Calculated properties

Rb₄PI [No. 166] by LAK (remark: doubtful: it includes the strain energy of another functional's geometry) -> heat of formation -0.79 eV per atom
NaTlSe₂S [No. 8] by HSEsol -> theoretical E_gap 1.33 eV
Ca4InGa5Si2 [Imm2] by r2SCAN+D3(BJ)-ATM -> heat of formation -0.51 eV per atom
Ba₂Zn₂Al [No. 71] by DFT-PBEsol -> K0 30 GPa
chalcopyrite silver aluminum ditelluride by DFT-HSE06 -> volume per atom 30.8 Å^3/atom; vs experimental value: volume = 29.31 Å³/atom (diffraction)
ilmenite-type MnNiO3 [R-3], -1% biaxial strain in the (0001) plane by DFT-r2SCAN -> volume per atom 9.2 Å^3/atom
IrPS [No. 198] by DFT-HSE06 (remark: without LO-TO splitting) -> highest Γ-point phonon frequency 493 1/cm
Be₂SnGeP₂As₂ [No. 5] by DFT-r2SCAN -> heat of formation -0.27 eV per atom
c-boron monoarsenide, +3% uniaxial strain along [001] by HISS -> volume per atom 13.7 Å^3/atom; vs experimental value: unstrained BAs (F-43m): volume = 13.63 Å³/atom (diffraction)
Ni₃Cu [No. 139] by DFT-r2SCAN (remark: without LO-TO splitting) -> highest Γ-point phonon frequency 294 1/cm
Pt₂Se₃Te [No. 156], -1% uniaxial strain along [1-100] by optB88-vdW -> electronic DOS in a window of about ±0.2 eV centered on the Fermi energy 0.288 states/eV per atom, strain-induced change in total energy 0.717 meV/atom, uniaxial normal stress (compression negative) -1.030 GPa
FeSnF6 [R-3] by r2SCAN+rVV10 -> maximum atom-resolved spin moment 3.622 μ_B
Sc₂RuCo [No. 225] by SOGGA11 -> volume per atom 16.5 Å^3/atom
rhombohedral barium metatitanate, at 15 GPa by DFT-PBEsol (remark: doubtful: two programs disagree under PBEsol) -> softest optical mode frequency at q = 0 (negative if unstable) 132.5 1/cm, isotropically averaged linear thermal expansion coefficient (TEC) at 300 K 7.563 ppm/K, average Grüneisen parameter at 300 K 1.982; vs experimental value: BaTiO3 (perovskite, P4mm) at ambient pressure: linear thermal expansion coefficient = 10 10⁻⁶/K (300 to 700 K); BaTiO3 (tetragonal perovskite, P4mm) at ambient pressure: Grüneisen parameter = 1 (293 K)
Mg2Cd2S3Te [R3m] by PET-OMat-S (machine-learned potential) -> softest optical mode frequency at q = 0 (negative if unstable) 31.90 1/cm
BaNiSn₂ [No. 166], on the lattice of BaPdSn2 by DFT-PBEsol -> softest optical mode frequency at q = 0 (negative if unstable) 80.59 1/cm, phonon-limited basal-plane resistivity at 300 K 20.73 micro-ohm cm, ρph(300 K) along c 43.38 micro-ohm cm, electron-phonon coupling constant λ 0.279, mean free path of electrons at 300 K 9.317 nm
NbV2Mo3 [C2/m] by DFT-HSE06 -> electronic DOS in a window of about ±0.2 eV centered on the Fermi energy 0.667 states/eV per atom
CdYAsSe [R3m] by DFT-PBEsol -> average electron effective mass 0.16 m0
Pt4S5Se3 [Pm] by HSE06+D3(BJ) (remark: doubtful: it relaxed to a cell whose proportions differ from the given one's by over 8%) -> theoretical E_gap 0.12 eV
Hf4InGa [C2/m] by DFT (LDA) -> theoretical E_gap 0.00 eV
GeSiC [Imm2], +1.5% uniaxial strain along [100] by vdW-DF3-opt2 -> electronic DOS in a window of about ±0.2 eV centered on the Fermi energy 0.051 states/eV per atom, strain-induced change in total energy 2.168 meV/atom, uniaxial normal stress (compression negative) 3.430 GPa
LiGaSSe [No. 24] by DFT-r2SCAN -> mean clamped-ion dielectric constant 4.968, static refractive index n(0) averaged over directions 2.229
AuPdIn₂ [No. 6] by HSEsol -> volume per atom 18.7 Å^3/atom
Y₃Ru₂Au [No. 123] by DFT (LDA) -> heat of formation -0.53 eV per atom
SrCaNI [No. 166] by PET-OMAD-S+D3(BJ) (machine-learned potential) -> K0 56 GPa
InGaAl₄P₂As₄ [No. 8], +2% biaxial strain in the (100) plane by DFT-r2SCAN -> static dielectric constant κ 11.4
InSnTe₃ [No. 162] by HSE06+D3(BJ) -> heat of formation -0.23 eV per atom
YLu₃Sb₂S₂ [No. 8] by DFT-r2SCAN -> electronic DOS in a window of about ±0.2 eV centered on the Fermi energy 0.361 states/eV per atom
Ti₂PtRe [No. 123] by DFT-r2SCAN -> theoretical E_gap 0.00 eV
Ba2LaZrO6 [C2/m], -1.6% uniaxial strain along [010] by DFT-PBEsol (remark: without LO-TO splitting) -> highest Γ-point phonon frequency 677 1/cm
TlAlPAs [No. 160] by DFT (LDA) -> theoretical E_gap 0.00 eV
Ba₃SrZn₄O₈ [No. 6] by rigid-ion Morse (force field) -> polycrystalline shear modulus in the Voigt-Reuss-Hill approximation 38.70 GPa, modulus of elasticity (Hill average) 101.3 GPa, highest zone-center phonon frequency of the computed cell 769.0 1/cm, ΔH_mix relative to SrZnO₂ (Pnma) and BaZnO₂ (Pnma) 5.142 meV/atom, νH 0.309, polycrystalline longitudinal sound velocity 4.793 km/s